Computed values

Q: What does PBE give for orthorhombic Cu3AsP2Cl2 (No. 42)?
A: The volume per atom is 20.7 Å³ per atom.

Q: What does r2SCAN+D3(BJ)-ATM give for orthorhombic ZnBaOS (No. 63) (under uniaxial strain of -2% in the [100] direction)?
A: The volume per atom is 19.1 Å³ per atom.
In the lab, unstrained ZnBaOS (Cmcm) shows a volume of 19.47 Å³/atom (240 K, diffraction).

Task: estimate the PBE+D3 result for trigonal Te.
Answer: volume per atom 33.4 Å³ per atom
When it is measured, the volume is 33.94 Å³/atom (diffraction).

Q: What does SevenNet-l3i5 (machine-learned potential) give for ZrSiC2 (P63mc)?
A: The volume per atom is 13.9 Å³ per atom.

Q: What does GFN1-xTB (tight binding) give for monoclinic Ni2PtCoSi4 (No. 6) (under uniaxial strain of +1.6% in the [100] direction) (remark: doubtful: it relaxed to a cell whose proportions differ from the given one's by over 8%)?
A: The volume per atom is 14.0 Å³ per atom.

Q: What does rev-vdW-DF2 give for monoclinic NiMnP2S6 (No. 5) (-2.4% (001) biaxial strain)?
A: The volume per atom is 18.3 Å³ per atom.

Q: What does PBEsol give for monoclinic ordered Sc0.25Al0.75N (No. 12)?
A: The volume per atom is 10.6 Å³ per atom.

Task: estimate the PBEsol result for hexagonal AuLuGe (No. 186) (under uniaxial strain of +0.5% in the [0001] direction).
Answer: volume per atom 19.6 Å³ per atom
In experiments on unstrained AuLuGe (P63mc), the volume is 19.68 Å³/atom (diffraction).